HSE06 predicts that a Bi_Sb center in Hf5GaSb3 in P63/mcm, No. 193 (1 in every 12 substituted) has a density of states N(E) averaged over approximately EF ± 0.4 eV of 0.328 states/eV per atom.

PBEsol predicts that WRuGe2 in Fm-3m, No. 225 has a density of states N(E) averaged over approximately EF ± 0.2 eV of 1.160 states/eV per atom, a mean magnitude of the group velocity on the Fermi surface of 3.480 10⁵ m/s, a G_VRH of 47.08 GPa, an isotropic Young's modulus in the Voigt–Reuss–Hill (VRH) scheme of 132.0 GPa, an elastic stiffness c11 of 332.7 GPa and an elastic stiffness c12 of 170.2 GPa.

optB88-vdW predicts that a Pd_As center in orthorhombic Cu3AsS4 (1 in every 4 substituted) (remark: doubtful: it includes the strain energy of another functional's geometry) has a substitutional energy of 0.08 eV.

PBEsol predicts that a (11-20)-cut slab of MgZnIn (thickness of about 9 Å, with substitution of the outermost In by Al) has a workfunction of 4.17 eV.

HSE06 gives a (10-10)-oriented surface of MoNi5 in P-62m, No. 189 (thickness t = 3.8 Å) a theoretical Eg of 0.00 eV.

r²SCAN gives a Co_Cr center (site 2 of 3) in Cr2Se3 in P-31c, No. 163 (1 in every 16 substituted) (remark: doubtful: the run may have ended in a false, metastable or unconverged electronic or spin state) a c-axis length of 11.65 Å, an average distance from the dopant site to its 6 nearest neighbors of 2.478 Å and a ΔV_atom/V_atom of -1.510 %.

PBEsol gives a V_Ni^{×} center (site 2 of 2) in PtNi6Sn in P-6m2, No. 187 (supercell size: 24 atoms) a density of states N(E) averaged over approximately EF ± 0.4 eV of 1.446 states/eV per atom, an electron spin polarization in an energy window around EF of -19.91 %, a total spin moment per cell of 4.338 μ_B and a highest spin moment of any atom of 0.313 μ_B.

LDA gives a (100)-oriented surface of RhZn8 in I4/mmm, No. 139 (thickness t = 8.2 Å) (remark: doubtful) a density of states N(E) averaged over approximately EF ± 0.2 eV of 0.334 states/eV per atom.

r²SCAN predicts that a (001) film of NbGe (about 10 Å thick, with Mn for the outermost Nb) has a density of states N(E) averaged over approximately EF ± 0.2 eV of 0.529 states/eV per atom, an electron spin polarization in an energy window around EF of 6.56 % and a highest spin moment of any atom of 4.037 μ_B.

r²SCAN predicts that TaMoSi in P-62m, No. 189 has a mean atomic volume of 15.2 Å3/atom.

HSE06 gives a C_N center (next to 6 Ti) in HfTi2N3 in P4/nmm, No. 129 (1 in every 24 substituted) (remark: doubtful: it includes the strain energy of another functional's geometry) a substitutional energy of 1.22 eV.

PET-OMAD-S+D3(BJ) (machine-learned potential) gives a (100)-oriented surface of CdHg4S2Se3 in Imm2, No. 44 (thickness t = 6.4 Å) a surface energy γ of 0.48 J m-2.

HSE06 gives a V_Sc^{×} center (site 2 of 3) in Y2Sc3InN6 in C2, No. 5 (supercell size: 36 atoms) (remark: doubtful: the moment doesn't fit the electron count, so bands are partly filled on this k-mesh) a theoretical widest gap in the density of states around EF of 1.227 eV, a theoretical occupied-unoccupied gap of 0.000 eV, a total spin moment per cell of 2.5 μ_B and a highest spin moment of any atom of 0.418 μ_B.

PBEsol gives EuCd2Sb2 in P-3m1, No. 164 a lattice parameter a of 4.694 Å, a c-axis length of 7.446 Å, a ρ of 7.251 g cm⁻³, a nearest-neighbor distance averaged over all atoms of 2.938 Å and a smallest interatomic separation of 2.861 Å. When EuCd2Sb2 (P-3m1) is measured, a = 4.703, c = 7.727 Å (trigonal layered, CaAl2Si2 type, single crystal, 300 K, single-crystal X-ray diffraction).

r²SCAN predicts that Sc2Zn3In3 in Pmmm has a lattice parameter a of 4.258 Å, a lattice constant b of 4.277 Å and a c-axis length of 8.477 Å.

PBEsol gives a (010)-oriented surface of FeSbSe in P21/c, No. 14 (thickness t = 12.1 Å) an electron affinity of 4.59 eV.

r²SCAN predicts that LuPdSn in P31m has a density of states N(E) averaged over approximately EF ± 0.4 eV of 0.365 states/eV per atom.

PBEsol gives a V_Nb^{×} center (site 1 of 2) in Nb4AlC2As in P-6m2, No. 187 (supercell size: 32 atoms) a density of states N(E) averaged over approximately EF ± 0.4 eV of 0.383 states/eV per atom.

PET-MAD-S 1.6 (machine-learned potential) predicts that Ba4Sr4SiGe3 in P-43m, No. 215 has a B0 of 28 GPa.

r²SCAN gives an Al_Sb center in Ni2SnSb in Pmmn, No. 59 (1 in every 8 substituted) a density of states N(E) averaged over approximately EF ± 0.4 eV of 0.460 states/eV per atom.

r²SCAN gives V substituting for Si in 2H-SiC in P63mc (1 in 18) a lattice parameter a of 3.088 Å, a c-axis length of 5.054 Å, an average distance from the dopant site to its 4 nearest neighbors of 1.971 Å and a ΔV_atom/V_atom of 1.013 %.

N12 gives an As_Te center (next to 6 Li and 3 Na) in NaLiTe in P-62m, No. 189 (1 in every 9 substituted) (remark: doubtful) a total spin moment per cell of 0.251 μ_B and a highest spin moment of any atom of 0.041 μ_B.

HSE06 gives Sn substituting for As in BeZnGe2As4 in I-42m (1 in 16) (remark: doubtful: it includes the strain energy of another functional's geometry) a substitutional energy of 1.58 eV.

PBEsol predicts that a Sn_Bi center in Ca4BiTe2I in I4/mmm, No. 139 (1 in every 4 substituted) (remark: doubtful) has a substitutional energy of 1.51 eV.